DFT (LDA) run on GaAg3Ca3 (#2), mercury substituting for gallium, 1 out of 4 finished: DOS within ~0.4 eV of E_F = 0.569 states/eV per atom
SevenNet-l3i5+D3(BJ) (machine-learned potential) run on Sn7Ge7Si2 (P3m1), Pb substituting for Ge (site 3 of 7), 1 in 21 finished: ΔE_sub = 0.77 eV
DFT (PBEsol) run on PtHf2Se3Te3, neutral vacant hafnium site (next to 3 Se and 3 Te) in a sheet, 27-atom simulation cell finished: calculated energy gap between occupied and unoccupied states = 0.000 eV
DFT (PBEsol) run on Sn3Ag8 (#12), (100)-oriented surface, t_film = 13.6 Å finished: work function φ = 4.31 eV
hybrid DFT (HSE06) run on SnGeC2 (#38) (remark: doubtful: it includes the strain energy of another functional's geometry) finished: energy of mixing ΔE_mix (reference states: GeC and SnC, both in space group Cmmm) = 49.33 meV/atom
DFT (r2SCAN) run on Ga2In2P3As (#156), (11-20)-oriented surface, t_film = 8.0 Å finished: calculated band gap = 1.84 eV
HISS run on In8Co (#189), (10-10)-oriented surface, t_film = 6.7 Å (remark: doubtful) finished: DOS within ~0.2 eV of E_F = 0.494 states/eV per atom
DFT (PBEsol) run on hexagonal LaBr3 finished: calculated largest spacing between adjacent energy levels near the Fermi level = 3.139 eV, calculated energy gap between occupied and unoccupied states = 3.139 eV [observed: optical gap 5.4 eV (10 K, synchrotron luminescence excitation spectra)]
N12 run on Zr4S2Se5Te (#156) finished: DOS within ~0.4 eV of E_F = 0.253 states/eV per atom
DSH run on La2NaC3O9F (#187), germanium substituting for carbon (site 1 of 2), 1 out of 9 finished: calculated largest spacing between adjacent energy levels near the Fermi level = 8.072 eV, calculated energy gap between occupied and unoccupied states = 8.072 eV
TASK run on Y2IrGa3 (P63/mmc), Ge substituting for Ga, 1 in 18 finished: DOS within ~0.4 eV of E_F = 0.438 states/eV per atom
hybrid DFT (HSE06) run on Ni2BaGe (#194), (10-10)-oriented surface, t_film = 10.7 Å finished: calculated band gap = 0.00 eV
r²SCAN+D3(BJ)-ATM run on ReNaF6 (#225), (110)-oriented surface, t_film = 8.9 Å finished: electron affinity χ = 5.93 eV
rSCAN run on Y2Ag2TeS3 (Cm) finished: energy of mixing ΔE_mix (reference states: YAgS2 and YAgTe2, both in space group P-421m) = 26.24 meV/atom
DFT (r2SCAN) run on In6AsSb5 (#1) finished: calculated energy gap between occupied and unoccupied states = 0.000 eV
DFT (PBEsol) run on OsK2Cs2O4 (#12), indium substituting for osmium, 1 out of 4 finished: M_tot per cell = 5 μB, largest local magnetic moment (spin contribution) = 0.760 μB
SOGGA run on Mo2Ba4S7O (#12) (remark: doubtful: it includes the strain energy of another functional's geometry) finished: E_f = -1.59 eV/atom
DFT (PBEsol) run on Sc2YN (#166), neutral vacant yttrium site, 36-atom simulation cell finished: average outward breathing displacement of the defect's nearest neighbours = -0.050 angstrom, largest displacement magnitude among host-lattice atoms = 0.673 angstrom
hybrid DFT (HSE06) run on W2Cr (I4/mmm), (110) surface, 10.8 Å film finished: work function φ = 4.94 eV
vdW-DF3-opt2 run on CaRbSb (#129), (100)-oriented surface, t_film = 13.3 Å finished: calculated direct gap E_g,dir = 0.895 eV
DFT (PBEsol) run on Mn8N, (111) film, about 8 Å thick (remark: doubtful) finished: cell parameter a = 5.044 angstrom, avg. NN distance r_NN = 2.003 angstrom, separation of the outermost nuclei along the surface normal = 6.229 angstrom
DFT (PBEsol) run on Co2Ni7 (P-31m), (11-20) surface, 8.5 Å film finished: magnetic moment per atom = 0.90 μ_B/atom
DFT (r2SCAN) run on Ga3BAs4 (P1) finished: calculated largest spacing between adjacent energy levels near the Fermi level = 0.670 eV, calculated energy gap between occupied and unoccupied states = 0.670 eV
DFT (PBEsol) run on Bi2Zr6Mg (#189), (10-10)-oriented surface, t_film = 20.2 Å finished: work function φ = 3.65 eV